Calculated properties

Task: estimate the PBEsol result for L12 PtNi$_{3}$.
Answer: unit cell dimension a 3.599 Å, volumetric mass density 13.22 g/cm³ and average nearest-neighbour interatomic distance 2.545 Å
In the lab, it shows a = 3.67 Å (cP4).

Task: estimate the r2SCAN result for Ba$_{3}$HfSn$_{2}$O$_{9}$ (space group P4/mmm, No. 123).
Answer: unit cell dimension a 4.151 Å, c 12.40 Å, volumetric mass density 7.555 g/cm³, average nearest-neighbour interatomic distance 2.240 Å, d$_{min}$(Ba–first shell) 2.916 Å and first-shell Ba bond distance (max.) 2.942 Å

Q: What does PBE+D3(BJ) give for γ-indium monoselenide (space group R3m, No. 160)?
A: The unit cell dimension a is 4.038 Å, the c is 24.91 Å, the volumetric mass density is 5.488 g/cm³ and the average nearest-neighbour interatomic distance is 2.662 Å.
As measured, it has a = 4, c = 24.946 Å (γ-3R, single crystal) and a density of 5.53 g/cm³ (rhombohedral).

Task: estimate the PBE+D3(BJ) result for Cu$_{2}$AsCl (space group P$\bar{6}$m2, No. 187).
Answer: unit cell dimension a 4.078 Å, c 16.32 Å, volumetric mass density 5.031 g/cm³, average nearest-neighbour interatomic distance 2.311 Å, d$_{min}$(Cu–first shell) 2.355 Å and first-shell Cu bond distance (max.) 2.581 Å

Q: What does PBE give for Cs$_{4}$V$_{2}$Ga$_{7}$ (space group R$\bar{3}$m, No. 166)?
A: The unit cell dimension a is 6.785 Å and the c is 30.21 Å.

Task: estimate the PBEsol result for ferrous oxide (space group Fm$\bar{3}$m, No. 225) (under biaxial strain of +1.6% in the (111) plane).
Answer: unit cell dimension a 4.255 Å, volumetric mass density 6.199 g/cm³, average nearest-neighbour interatomic distance 2.128 Å, d$_{min}$(Fe–first shell) 2.128 Å, first-shell Fe bond distance (max.) 2.128 Å and strain perpendicular to the (111) plane -2.237 %
Experiment gives unstrained FeO (Fm-3m) a density of 5.74 g/cm³. Experiment gives unstrained FeO (wüstite, rock-salt, Fm-3m) a = 4.31 Å (non-stoichiometric, iron-deficient).

Q: What does r2SCAN give for a free-standing 2D crystal of Hf$_{3}$SSe$_{3}$Te$_{2}$?
A: The unit cell dimension a is 3.825 Å, the b lattice parameter is 19.85 Å, the average nearest-neighbour interatomic distance is 2.670 Å and the thickness excluding van der Waals radii is 3.353 Å.

Q: What does PBEsol give for InGa$_{5}$N$_{6}$ (space group Cm, No. 8) (under biaxial strain of +0.5% in the (001) plane)?
A: The unit cell dimension a is 12.04 Å, the b lattice parameter is 3.249 Å, the c is 7.678 Å, the volumetric mass density is 6.276 g/cm³, the average nearest-neighbour interatomic distance is 1.958 Å and the d$_{min}$(N–first shell) is 1.918 Å.

Q: What does rev-vdW-DF2 give for WSnS$_{4}$ (space group P$\bar{6}$m2, No. 187) (1.5 GPa)?
A: The unit cell dimension a is 3.363 Å, the c is 11.87 Å, the volumetric mass density is 6.151 g/cm³, the average nearest-neighbour interatomic distance is 2.504 Å and the average distance from the Sn site to its 6 nearest neighbors is 2.548 Å.

Q: What does PBEsol give for ordered Sn$_{0.25}$Ge$_{0.75}$ (space group P$\bar{3}$m1, No. 164) (under biaxial strain of +3% in the (0001) plane)?
A: The unit cell dimension a is 4.288 Å, the c is 13.54 Å, the volumetric mass density is 5.183 g/cm³, the average nearest-neighbour interatomic distance is 2.521 Å, the d$_{min}$(Ge–first shell) is 2.464 Å and the first-shell Ge bond distance (max.) is 2.637 Å.

Task: estimate the PBE+D3(BJ) result for TiSn$_{2}$PtS$_{8}$ (space group P2/m, No. 10).
Answer: unit cell dimension a 6.266 Å, b lattice parameter 3.573 Å, c 10.83 Å, volumetric mass density 5.048 g/cm³, average nearest-neighbour interatomic distance 2.451 Å and ∠(a, c) of the conventional cell 90.17 °

Q: What does PBE+U give for Ag$_{2}$MnInF$_{7}$ (space group Imma, No. 74)?
A: The unit cell dimension a is 7.779 Å, the b lattice parameter is 11.11 Å and the c is 7.998 Å.
In the lab, it shows a = 7.675, b = 10.856, c = 7.864 Å (on the paper's own axes).

Task: estimate the PBE result for ordered Ga$_{1.5}$Al$_{0.5}$O$_{3}$ (space group R3, No. 146) (under biaxial strain of -1.5% in the (0001) plane).
Answer: unit cell dimension a 4.926 Å, c 13.64 Å, volumetric mass density 5.773 g/cm³, average nearest-neighbour interatomic distance 1.911 Å, d$_{min}$(Ga–first shell) 1.929 Å and first-shell Ga bond distance (max.) 2.115 Å

Q: What does PBEsol give for rock-salt lead(II) selenide?
A: The unit cell dimension a is 6.104 Å, the volumetric mass density is 8.360 g/cm³, the average nearest-neighbour interatomic distance is 3.052 Å, the d$_{min}$(Se–first shell) is 3.052 Å and the first-shell Se bond distance (max.) is 3.052 Å.
As measured, it has a = 6.15 Å (300 K) and a density of 8.27 g/cm³ (rock-salt).

Q: What does PBE give for rhombohedral Sb (space group R-3m) (at 3 GPa)?
A: The unit cell dimension a is 4.318 Å, the c is 10.99 Å, the volumetric mass density is 6.836 g/cm³, the average nearest-neighbour interatomic distance is 2.932 Å, the d$_{min}$(Sb–first shell) is 2.932 Å and the first-shell Sb bond distance (max.) is 2.932 Å.
When Sb (A7, R-3m) at ambient pressure is measured, a = 4.307, c = 11.273 Å (299 K). When Sb (hexagonal, R-3m) at ambient pressure is measured, the density is 6.69 g/cm³ (293 K).

Q: What does PBEsol give for ordered Ge$_{0.25}$Si$_{0.75}$O$_{2}$ (space group C2/m, No. 12) (under biaxial strain of -1.6% in the (001) plane)?
A: The unit cell dimension a is 8.357 Å, the b lattice parameter is 5.380 Å, the c is 4.326 Å, the volumetric mass density is 4.864 g/cm³, the average nearest-neighbour interatomic distance is 1.763 Å and the d$_{min}$(O–first shell) is 1.748 Å.